Compound & Symmetry & Case & Method & Remark & Result & expt. \\
\hline
GaLiK$_2$F$_6$ & Fm$\bar{3}$m, no. 225 & in the K$_2$LiAlF$_6$ lattice & r2SCANh & - & calculated lowest direct band-gap energy E$_{dir}$ 8.899 eV & - \\
Al$_3$In$_3$P$_5$N & P3m1, no. 156 & - & HSE06 hybrid DFT & - & calculated lowest direct band-gap energy E$_{dir}$ 0.442 eV & - \\
Pt$_3$Co$_3$Mo$_2$CrTa$_3$ & P$\bar{1}$, no. 2 & - & HSE06 hybrid DFT & doubtful: it relaxed to a cell whose proportions differ from the given one's by over 8% & calculated band gap 0.0 eV & - \\
Cu$_3$Ga$_2$YO$_6$ & C2/m, no. 12 & - & MACE-MPA-0 (machine-learned potential) & - & S-wave velocity of the polycrystalline material 2.875 km s⁻¹; Debye temperature from elastic constants 410.9 K & - \\
wurtzite MgSe & - & biaxially strained by +1% in the (0001) plane & PBEsol+D3(BJ) & - & mean atomic volume 26 Å³ per atom & - \\
Al$_6$As$_5$Sb & P3m1, no. 156 & - & HSE06 hybrid DFT & - & calculated lowest direct band-gap energy E$_{dir}$ 1.540 eV & - \\
L12 Pd$_3$Ti & - & biaxially strained by +2% in the (001) plane & HSE06 hybrid DFT & - & mean density of states in a window of roughly ±0.2 eV centred on E$_F$ 0.300 states/eV per atom; average Fermi velocity 3.169 10⁵ m/s; E$_{strained}$ − E$_{unstrained}$ 9.350 meV atom⁻¹; half-trace of the in-plane stress tensor (compression negative) 4.921 GPa & - \\
InNi$_2$Mg & P6$_3$/mmc, no. 194 & - & HSE03 & - & calculated band gap 0.0 eV & - \\
Cd$_2$AgSc & Fm$\bar{3}$m, no. 225 & in the ScAgZn$_2$ lattice & HSE06 hybrid DFT & without LO-TO splitting & highest Γ-point phonon frequency 275 cm-1 & - \\
HgZn4STe4 & R3m & -0.5% uniaxial strain along [1-100] & HSE06 hybrid DFT & - & calculated band gap 0.7 eV & - \\
Al$_4$Ga$_4$P$_3$As$_5$ & Cm, no. 8 & - & DFT (PBEsol) & - & mean atomic volume 22 Å³ per atom & - \\
Cd$_2$Sc & P6/mmm, no. 191 & - & r2SCAN meta-GGA & - & mean density of states in a window of roughly ±0.2 eV centred on E$_F$ 0.728 states/eV per atom; average Fermi velocity 5.044 10⁵ m/s; isotropic shear modulus μ (Hill approximation) 39.03 GPa; E$_{VRH}$ 98.71 GPa; second-order elastic constant C$_{11}$ 143.9 GPa; second-order elastic constant C$_{12}$ 50.32 GPa & - \\
MoNb & Cmmm, no. 65 & - & SCAN+rVV10 & - & calculated band gap 0.0 eV & - \\
Ir$_3$Mo & P6$_3$/mmc, no. 194 & biaxially strained by +0.75% in the (0001) plane & DFT (PBEsol) & - & mean atomic volume 14 Å³ per atom & unstrained Ir3Mo (P63/mmc): volume 14.29 Å³/atom (diffraction) \\
Si$_2$CN$_4$ & Aea2, no. 41 & +0.75% shear, axes [001] and [100] & r2SCAN meta-GGA & - & mean nearest-neighbour distance 1.490 Å; shortest N–neighbor distance in the first coordination shell 1.202 Å; maximum first-shell bond length around nitrogen 1.730 Å & - \\
ZrHf$_2$S$_2$Se$_2$Te$_2$ & C2/m, no. 12 & - & rev-vdW-DF2 & - & mean atomic volume 27 Å³ per atom & - \\
SnCdPb$_2$Te$_4$ & R3m, no. 160 & - & WC & doubtful: it includes the strain energy of another functional's geometry & E$_f$ -0.3 eV/atom & - \\
PbIn$_5$Fe$_6$ & Immm, no. 71 & - & PET-OMat-S (machine-learned potential) & - & isotropic shear modulus μ (Hill approximation) 35.32 GPa; E$_{VRH}$ 92.13 GPa; maximum zone-centre vibrational frequency of the computational cell 252.7 cm-1; E$_{mix}$ (ref. FeIn and FePb, both P6/mmm) -10.32 meV atom⁻¹; Poisson's ratio (Hill) 0.304; polycrystalline longitudinal elastic wave velocity v$_l$ 3.876 km s⁻¹ & - \\
AuCu$_4$Hf & F$\bar{4}$3m, no. 216 & - & DFT (PBEsol) & - & mean atomic volume 13 Å³ per atom & - \\
FeZr2 & I4/mcm & - & r2SCAN meta-GGA & - & mean atomic volume 19 Å³ per atom & volume 19.01 Å³/atom (diffraction) \\
In$_2$SrI$_4$ & C2/m, no. 12 & biaxially strained by -2.4% in the (010) plane & r2SCAN+rVV10 & - & calculated lowest direct band-gap energy E$_{dir}$ 2.589 eV & - \\
SnTaTi$_2$ & Fm$\bar{3}$m, no. 225 & - & r2SCAN meta-GGA & - & unit-cell edge length a 6.567 Å; mass density 9.275 g/cm^3; mean nearest-neighbour distance 2.843 Å & - \\
HfO$_2$ & P4$_2$/nmc, no. 137 & - & r2SCAN meta-GGA & - & unit-cell edge length a 3.577 Å; lattice parameter c 5.202 Å; mass density 10.50 g/cm^3; mean nearest-neighbour distance 2.059 Å; shortest Hf–neighbor distance in the first coordination shell 2.059 Å; maximum first-shell bond length around hafnium 2.059 Å & HfO2 (phase not stated): density 10.108 g/cm³ (X-ray diffraction) \\
GaAl4N5 & R3m & at 4 GPa & DFT (PBEsol) & - & mean atomic volume 10 Å³ per atom & - \\
PdTaTi$_2$ & P4/mmm, no. 123 & - & MACE-MPA-0 (machine-learned potential) & - & incompressibility 157 GPa & - \\
SnTaTiHf & P4mm, no. 99 & - & DFT (PBEsol) & - & second-order elastic constant C$_{13}$ 103.2 GPa; second-order elastic constant C$_{33}$ 191.9 GPa; second-order elastic constant C$_{44}$ 85.39 GPa; isotropically averaged Drude plasma energy 3.789 eV; in-plane Drude plasma frequency 3.879 eV; ω$_p$ ∥ c 3.604 eV & - \\
Rb2KTlBr4 & P2/m & - & PET-OMat-S (machine-learned potential) & - & mean atomic volume 41 Å³ per atom & - \\
ordered GaTe$_{0.125}$Se$_{0.875}$ & P3m1, no. 156 & +0.75% strain applied along the [11$\bar{2}$0] axis & rVV10 & doubtful: the gap is so narrow that the bands may be crossed or inverted & calculated band gap 0.1 eV & - \\
Sn$_8$PtHg$_3$ & Pm$\bar{3}$m, no. 221 & - & DFT (PBEsol) & - & frequency of the lowest Γ-point optical mode (negative values denote imaginary frequencies) 32.55 cm-1 & - \\
Zn$_2$RuY$_3$ & P4/mmm, no. 123 & - & DFT (PBEsol) & - & E$_f$ -0.4 eV/atom & - \\
InPdIrHf & F$\bar{4}$3m, no. 216 & - & r2SCAN meta-GGA & - & mean density of states in a window of roughly ±0.2 eV centred on E$_F$ 0.544 states/eV per atom; average Fermi velocity 5.133 10⁵ m/s; isotropically averaged Drude plasma energy 4.896 eV; directionally averaged resistivity–mean free path product 11.75 10⁻¹⁶ Ω m² & - \\
Mg$_4$Hg$_2$SeTe$_5$ & P3m1, no. 156 & - & r2SCAN meta-GGA & - & mean atomic volume 33 Å³ per atom & - \\